| compound | space group | system | experiment | method | mean atomic volume [A^3/atom] |
|---|---|---|---|---|---|
| fcc Ca | Fm-3m | at 2 GPa | Ca (Fm-3m) at ambient pressure: volume 43.93 Å³/atom (298 K, diffraction) | DFT (r2SCAN) | 39.2 |
| LiBC | P6₃/mmc | - | - | DFT (PBE) | 7.7 |
| α-BeO | - | - | volume 6.90 Å³/atom (diffraction) | DFT (r2SCAN) | 6.9 |
| rock-salt MgSe | - | at a pressure of 6 GPa | - | MACE-MPA-0+D3(BJ) (machine-learned potential) | 18.5 |
| rock-salt ScN | Fm-3m | - | volume 11.46 Å³/atom (diffraction) | DFT (PBE) | 11.5 |
| AuIn2 | Fm-3m | at 4 GPa | AuIn2 (Fm-3m) at ambient pressure: volume 22.91 Å³/atom (diffraction) | DFT (PBEsol) | 22.1 |
| rubidium vanadium oxide Rb₃VO₈ | I4̄2m | - | - | PBEsol+U | 15.7 |
| layered RhLiO₂ | - | - | - | PET-MAD-S 1.6 (machine-learned potential) | 9.3 |
| SnOS | P2₁3 | - | - | DFT-LDA | 15.2 |
| rock-salt CdO | - | at a pressure of 4 GPa | CdO (Fm-3m) at ambient pressure: volume 12.95 Å³/atom (diffraction) | DFT (PBE) | 13.1 |
| sodium niobium sulfide NaNbS₂ | P6₃/mmc | - | volume 17.81 Å³/atom (diffraction) | DFT-LDA | 17.0 |
| AlB2-type YB₂ | - | - | volume 12.12 Å³/atom (diffraction) | DFT-LDA | 11.5 |
| alpha-Ti | - | - | volume 17.64 Å³/atom (diffraction) | EAM (force field) | 17.9 |
| bcc K | - | at a pressure of 3 GPa | K (Im-3m) at ambient pressure: volume 71.77 Å³/atom (66 K, diffraction) | PET-MAD-S 1.6 (machine-learned potential) | 49.5 |
| Ge | - | - | volume 22.64 Å³/atom (298 K, diffraction) | DFT-LDA | 22.8 |
| β-Li₃Sb | - | -1.6% biaxial strain parallel to (001) | unstrained Li3Sb (Fm-3m): volume 17.64 Å³/atom (diffraction) | PBEsol+D3(BJ) | 15.8 |
| rock-salt InN | Fm3̄m | - | InN (P63mc): volume 15.39 Å³/atom (diffraction) | DFT (PBEsol) | 12.6 |
| Rh | - | - | volume 13.75 Å³/atom (diffraction) | DFT (PBEsol) | 13.5 |
| Pb₃STe₂ | P3̄m1 | - | - | DFT (PBE) | 32.3 |
| TiWN | P3m1 | - | - | DFT (r2SCAN) | 12.1 |
| indium aluminum nitride InAlN₂ | I4̄2d | - | - | DFT-LDA | 12.4 |
| intermetallic TiAgAl₂ | P4/mmm | - | - | DFT (PBEsol) | 15.7 |
| lithium oxide Li₂O | Fm3̄m | +1.2% biaxial strain parallel to (111) | unstrained Li2O (Fm-3m): volume 8.26 Å³/atom (diffraction) | rigid-ion Morse (force field) | 8.4 |
| GaBaSiH | P3m1 | - | volume 21.11 Å³/atom (diffraction) | DFT (PBEsol) | 19.9 |
| NbMo2 | I4/mmm | - | - | PET-OMAD-S (machine-learned potential) | 16.0 |
| zinc-blende ZnS | F-43m | +0.8% biaxial strain in the (001) plane | unstrained ZnS (F-43m): volume 19.84 Å³/atom (diffraction) | Stillinger-Weber (force field) | 19.9 |
| CaC2-type SrC₂ | - | uniaxially strained by -1% along [110] | unstrained SrC2 (I4/mmm): volume 19.09 Å³/atom (diffraction) | DFT (r2SCAN) | 19.0 |
| Ge₃Sn | P4̄m2 | - | - | DFT (r2SCAN) | 25.8 |
| tin germanide SnGe | F4̄3m | +1.6% biaxial strain parallel to (001) | - | DFT (PBE) | 30.4 |
| intermetallic LaCu₂ | P6/mmm | at a pressure of 2.5 GPa | LaCu2 (P6/mmm) at ambient pressure: volume 20.76 Å³/atom (diffraction) | optB88-vdW | 20.1 |
| Ir | - | - | volume 14.15 Å³/atom (diffraction) | DFT (r2SCAN) | 14.3 |
| GaBP₂ | P4̄m2 | -0.5% biaxial strain parallel to (001) | - | optB88-vdW | 15.8 |